Within SG4, In$_{2}$GaAsSb$_{2}$ (No. 156) ((0001) in-plane biaxial strain of -1.5%) is found to have a volume of 29.7 Å³ per atom.
Within r2SCAN0, In$_{4}$AlSb$_{5}$ (No. 82) is found to have a volume of 33.2 Å³ per atom.
Within HSE06, In$_{2}$O$_{3}$ (No. 148) is found to have a volume of 13.4 Å³ per atom. Experiment gives In2O3 (R-3c) a volume of 12.61 Å³/atom (diffraction).
Y$_{3}$InO (No. 221) was studied in PBEsol, where its volume equals 21.0 Å³ per atom.
V$_{2}$Ru$_{2}$Co$_{3}$Pt (No. 69) was studied in SevenNet-l3i5 (machine-learned potential), where its volume equals 12.7 Å³ per atom.
Within AM05, TaMoSi (P-62m) is found to have a volume of 15.0 Å³ per atom.
Within HSE06, YMn2O6 (No. 162) is found to have a volume of 11.2 Å³ per atom.
Within optPBE-vdW, NiSiGe (No. 216) is found to have a volume of 15.0 Å³ per atom.
Within r2SCAN, YNbO$_{4}$ (No. 13) (ε_[100] = -1.2%, uniaxial) is found to have a volume of 12.2 Å³ per atom. Measurements on unstrained YNbO4 (C2/c) find a volume of 12.22 Å³/atom (diffraction).
Within r2SCAN, fluorite-type CrO$_{2}$ is found to have a volume of 8.5 Å³ per atom. Experimentally, CrO2 (P42/mnm) has a volume of 9.50 Å³/atom (diffraction).
Within r2SCAN+D3(BJ), SiH$_{3}$Br (No. 36) (P = 3 GPa) is found to have a volume of 14.0 Å³ per atom.
SrNiAuZn (No. 160) was studied in HSE12, where its volume equals 21.9 Å³ per atom.
Within PBEsol, half-Heusler ZrIrAs (No. 216) is found to have a volume of 18.8 Å³ per atom.
Within r2SCAN+rVV10, Sc$_{2}$FeAuC (No. 123) (P = 4 GPa) is found to have a volume of 14.7 Å³ per atom.
TaFe$_{2}$Ni (No. 123) (P = 2.5 GPa) was studied in AM05, where its volume equals 11.8 Å³ per atom.
Within LDA, YZrIr$_{2}$Al (No. 119) (ε_[001] = +2.4%, uniaxial) is found to have a volume of 19.1 Å³ per atom.